At the r²SCAN+SOC level, CuAu-ordered Ga2SbAs (-0.5% biaxial strain in the (001) plane) shows a volume of 25.6 A^3/atom.

At the PBEsol level, In2Sb2S3Te3 [Cm, #8] shows a heat of formation of -0.24 eV/atom.

At the HSE06@PBE level, Ge3Si7 [Imm2] shows a calculated E_g of 1.01 eV. Measurements on Si0.7Ge0.3 (alloy, amorphous) find an optical gap of 1.5 eV (film, hydrogenated (a-SiGe:H), Tauc plot).

According to MACE-MPA-0+D3(BJ) (machine-learned potential), Ga4Al4N7P [Cm, #8] has an arithmetic mean of the Voigt and Reuss shear moduli of 80.64 GPa, a VRH Young's modulus of 204.2 GPa, a ν_H of 0.266, a theoretical Vickers hardness (H_v, empirical model) of 12.18 GPa, an isotropic aggregate V_P of 7.515 km/s and an aggregate shear-wave velocity V_S of 4.243 km/s.

According to PW91, Ba2La2MnO6 [I4/mmm] has a highest spin magnetic moment among all atomic sites of 3.658 Bohr magnetons.

At the MACE-MPA-0 (machine-learned potential) level, cubic BaTiO3 [Pm-3m] (at 4 GPa) shows an arithmetic mean of the Voigt and Reuss shear moduli of 113.2 GPa, a VRH Young's modulus of 283.5 GPa, a single-crystal elastic constant C11 of 317.0 GPa, a single-crystal elastic constant C12 of 126.9 GPa, a single-crystal elastic constant C44 of 127.3 GPa and a ν_H of 0.252. As measured, BaTiO3 (P4mm) at ambient pressure has a Poisson's ratio of 0.31 (polycrystal). As measured, BaTiO3 (cubic, Pm-3m) at ambient pressure has a Young's modulus of 120 GPa (ceramic, above Tc), a C11 of 214 GPa, a C12 of 140 GPa and a C44 of 108 GPa (single crystal, paraelectric phase). As measured, BaTiO3 (tetragonal, P4mm) at ambient pressure has a shear modulus of 67 GPa (polycrystal, 293 K, isotropic average from single-crystal data).

At the PBE level, IrNiSi2 [Pmn2_1, #31] shows a heat of formation of -0.61 eV/atom.

According to WC, LaRh2B2C [I4/mmm, #139] (on the lattice of LaNi2B2C) has a calculated E_g of 0.00 eV.

At the LAK level, Ca2ZrTiO6 [Fm-3m, #225] shows a heat of formation of -3.43 eV/atom.

At the optB88-vdW level, RhNi2Al6 [C2/m, #12] (at 15 GPa) shows a volume of 14.6 A^3/atom.

At the LDA level, HgI (mercury(I) iodide) [Fm-3m, #225] (remark: doubtful: it includes the strain energy of another functional's geometry) shows a heat of formation of -0.32 eV/atom. Measurements on Hg2I2 (I4/mmm) find a formation enthalpy of -121.34 kJ/mol (298 K).

According to LDA, MnTi2O4 [Imm2, #44] has a magnetic moment per atom of 0.09 μ_B/atom.

According to SevenNet-0 (machine-learned potential), SnPbTeSe [Cm, #8] (remark: doubtful) has a volume of 31.5 A^3/atom.

According to PBE, PbHfO2F2 [R3m, #160] has a volumetric mass density of 8.837 g/cm3, an average distance from each atom to its closest neighbor of 2.186 Å, a length of lattice vector a of 3.791 Å, a length of lattice vector c of 20.64 Å and a mean bond length between the Pb site and its 8 nearest neighbours of 2.678 Å.

According to r²SCAN, TaP (tantalum phosphide) [I4_1md, #109] (-1.5% uniaxial strain along [100]) has a calculated E_g of 0.00 eV. When unstrained TaP (I41md) is measured, the band gap is 0 eV (metallic, no gap).

At the HSE06@PBE level, In4P3As [Amm2, #38] shows a calculated minimum direct energy gap of 0.750 eV.